First-principles data

Task: estimate the BLYP result for hexagonal SrIn2As2 in #194.
Answer: calculated bandgap energy 0.0 eV

Task: estimate the BLYP result for La4Ni3O10 in Cmce.
Answer: calculated smallest valence-to-conduction band separation at the same k-point 0.16 eV

Task: estimate the OFR2 result for rutile manganese(II) fluoride in #136.
Answer: a-axis length 4.838 Å and c 3.281 Å
Measurements on it find a = 4.865 Å (rutile, X-ray diffraction).

Task: estimate the HSE06+D3 result for monoclinic molybdenum dioxide in #14.
Answer: calculated smallest valence-to-conduction band separation at the same k-point 0.46 eV

Q: What does RPBE give for orthorhombic silver iodate in #29?
A: The formation enthalpy is -0.2 eV per atom.
Measurements on it find a formation enthalpy of -171.1 kJ/mol (298 K).

Q: What does rev-vdW-DF2 give for FeB-type lanthanum monosilicide?
A: The net spin moment is 0.0 Bohr magnetons per atom.

Task: estimate the revTPSS result for orthorhombic Ag2Nb(S2)(P2S6) in #62 (remark: it relaxed far from the starting structure).
Answer: cell volume per atom 21 Å3/atom
Experiment gives Ag2Nb(S2)(P2S6) (Pnma) a volume of 20.92 Å³/atom (diffraction).

Q: What does SCAN give for L12 YbIn3?
A: The formation enthalpy is -0.5 eV per atom.

Q: What does PBE+D3 give for orthorhombic magnesium indium sulfide in #74?
A: The isotropic shear modulus is 26.1 GPa, the polycrystalline Young's modulus E is 69.8 GPa and the aggregate Poisson's ratio is 0.337.

Q: What does r2SCAN+D4 give for monoclinic KCu3S2 in #12?
A: The calculated bandgap energy is 0.8 eV.
Experimentally, KCu3S2 (C2/m) has a band gap of 1.46 eV (powder, UV-vis absorption).

Task: estimate the BLYP result for tetragonal neodymium vanadate in #141 (remark: 4f levels left out).
Answer: calculated bandgap energy 2.9 eV
As measured, it has an optical gap of 3.72 eV (zircon, single crystal, 298 K, direct, optical absorption).

Q: What does r2SCAN-L give for monoclinic boron carbide in #8?
A: The cell volume per atom is 7 Å3/atom.

Q: What does r2SCAN0 give for zincblende aluminum phosphide in #216?
A: The cell volume per atom is 20 Å3/atom.

Q: What does vdW-DF-cx give for 1T-zirconium diselenide?
A: The formation enthalpy is -1.4 eV per atom.

Task: estimate the CAM-B3LYP result for hexagonal Hg3AsS4Br in #186 (using the r²SCAN-relaxed structure).
Answer: calculated smallest valence-to-conduction band separation at the same k-point 5.27 eV

Task: estimate the HSEsol result for cubic perovskite strontium titanate.
Answer: isotropic shear modulus 131 GPa, polycrystalline Young's modulus E 325 GPa, aggregate Poisson's ratio 0.237, C11 384 GPa, C12 117 GPa and C13 117 GPa
When SrTiO3 (Pm-3m) is measured, the shear modulus is 112.8 GPa (pulse-echo ultrasonics at ambient conditions), the Young's modulus is 285 GPa, the Poisson's ratio is 0.24, the C11 is 317.6 GPa (cubic perovskite, single crystal, 295 K) and the C12 is 102.7 GPa (cubic, single crystal, 298 K).

Task: estimate the B3LYP result for monoclinic zirconium triselenide in #11 (based on the r²SCAN-rVV10 crystal structure).
Answer: calculated smallest valence-to-conduction band separation at the same k-point 1.79 eV

Q: What does r2SCAN+rVV10 give for CsCl-type LuPd in Pm-3m?
A: The cell volume per atom is 20 Å3/atom.
Experiment gives it a volume of 19.91 Å³/atom (diffraction).

Task: estimate the HSE06 hybrid DFT result for zinc-blende GaAs in F-43m.
Answer: calculated bandgap energy 1.3 eV
Experimentally, it has a band gap of 1.4 eV (zincblende).

Q: What does revTPSS give for antifluorite potassium sulfide?
A: The formation enthalpy is -1.1 eV per atom.
When K2S (Fm-3m) is measured, the formation enthalpy is -380.7 kJ/mol (298 K).

Q: What does optB88-vdW give for rocksalt lead selenide in #225 (remark: without LO-TO splitting)?
A: The maximum zone-center phonon frequency (no LO-TO splitting) is 42 cm^-1.
Experiment gives it a zone-centre TO phonon of 5.5 meV (rock-salt).

Task: estimate the RPBE result for delafossite cuprous ferrite in #166.
Answer: cell volume per atom 12 Å3/atom
Experimentally, it has a volume of 11.41 Å³/atom (diffraction).

Task: estimate the vdW-DF3-opt2 result for Ti2CS MAX phase.
Answer: isotropic shear modulus 140 GPa, polycrystalline Young's modulus E 338 GPa, aggregate Poisson's ratio 0.203, C11 346 GPa, C12 102 GPa and C13 111 GPa
When it is measured, the shear modulus is 129 GPa (polycrystal, sound velocity), the Young's modulus is 290 GPa (hexagonal 211 MAX phase, ceramic, 300 K, ultrasonic echo-pulse) and the Poisson's ratio is 0.16 (211 MAX phase).

Q: What does B3LYP give for yttrium gallium garnet (Y3Ga5O12) (using the r²SCAN-relaxed structure)?
A: The calculated bandgap energy is 5.7 eV.
In the lab, Y3Ga5O12 (Ia-3d) shows a band gap of 6.6 eV (garnet, 298 K).